[PBEsol] CuMnO2 (space group P-1, #2): volume = 11.2 Å³ per atom [measured: CuMnO2 (C2/m): volume 11.38 Å³/atom (diffraction)]
[PBEsol] Pb3Si6C (space group Imm2, #44): volume = 22.7 Å³ per atom
[r2SCAN] Ru2RhNi2Ga5 (space group R-3m, #166): volume = 13.0 Å³ per atom
[PET-MAD-S 1.6+D3(BJ) (machine-learned potential)] SnHg2ZnTe4 (space group P-4m2): volume = 35.3 Å³ per atom
[PBEsol] Ca4Se3 (space group R-3m, #166): volume = 28.0 Å³ per atom
[WC] Hg2Zn3S2Se3 (space group Imm2, #44): volume = 23.9 Å³ per atom
[r2SCAN+rVV10] ScGe2BiTe5 (space group P3m1), -1% biaxial strain in the (0001) plane: volume = 29.3 Å³ per atom
[r2SCAN] Si3C2Ge (space group C222, #21), under 9 GPa: volume = 12.6 Å³ per atom